DFT results

Calculations on an O atom (bonded to 3 In; 3.74 Å from the defect) at interstitial H (charge +1; as a hydroxyl; nearest metals Zn at 2.5 Å, In at 2.8 Å, In at 2.9 Å, In at 2.9 Å and In at 3.0 Å) in amorphous InGaZnO_x (In/Ga/Zn molar ratio 10/1/1) with r2SCAN meta-GGA (remark: not checked against measurements; a learned potential made the glass; without the cell's charged background, about 0.2 eV higher per unit of positive charge; with the core hole its sign may differ) yield an initial-state O 1s core-level binding energy shift relative to the O average in the defect-free film of -0.43 eV and an initial-state oxygen 1s core-electron binding energy minus that of the same atom without the defect of 0.23 eV. Calculations on B diffusion along the Σ7 (21-30)[0001] symmetric tilt grain boundary in hcp Ru with RPBE (remark: the same calculation in r2SCAN missed its lab check) yield an E_seg relative to the most stable bulk Ru site (negative = bound) of -1.76 eV. With r2SCAN meta-GGA, we obtain for ZrO2 (P21/c) (baddeleyite-type, setting with a < b < c and β = 99°) a length of lattice vector a of 5.154 Å, a b lattice parameter of 5.225 Å, a lattice parameter c of 5.331 Å and a β of 99.40 degrees. In experiments on ZrO2 (P21/c), a = 5.147, b = 5.205, c = 5.319 Å (powder XRD, on the paper's own axes). With transition-state theory on PBEsol with r²SCAN+rVV10's prefactor, we obtain for a single Pt adatom on Au(111) (remark: the same calculation in r2SCAN+rVV10 missed its lab check on barriers; only a scale, as the barrier is under 3 kT) a per-path rate constant for hopping in the lowest-barrier direction at 400 °C of 1.1e+11 s⁻¹. With DD-PBE0 on HSE06 geometries, we obtain for the Cu(i)–Zr(Hf) center in monoclinic HfO2 (P21/c) (charge +2, spin 1/2, about C1 symmetry, nucleus: Hf with 7 O at 2.04 to 2.23 Å and 1 Cu at 2.55 Å, 2.55 Å from the atom with the most spin, the lower in isotropic coupling's size of 2 such) (remark: hardly checked against measurements for such a metal; the isotropic part lacks core polarization) an isotropic hyperfine coupling constant of ¹⁷⁷Hf of -5.45 MHz and a dipolar ¹⁷⁷Hf hyperfine coupling constant T (A∥ = a_iso + 2T) of -0.31 MHz. Calculations on CH3CH(OH)CH3 on a clean palladium (111) surface (non-dissociative adsorption, θ = 0.95 nm⁻²) with rev-vdW-DF2 yield a shortest bond from adsorbate O to surface Pd of 2.34 Å. With DFT (PBEsol), we obtain for an Al monomer on bare RuO2(110) (unreacted with the surface) (remark: the same calculation in r2SCAN+rVV10 missed its lab check; the slab's magnetism may be an artefact) an Eb = E_slab + E_atom − E_slab+atom of 4.56 eV. Calculations on H adsorbed on clean Ag(111), coverage 6.9 nm⁻² (0.86 nm² supercell) with r²SCAN+rVV10 yield a total number of ruptured back bonds in the cell of 0.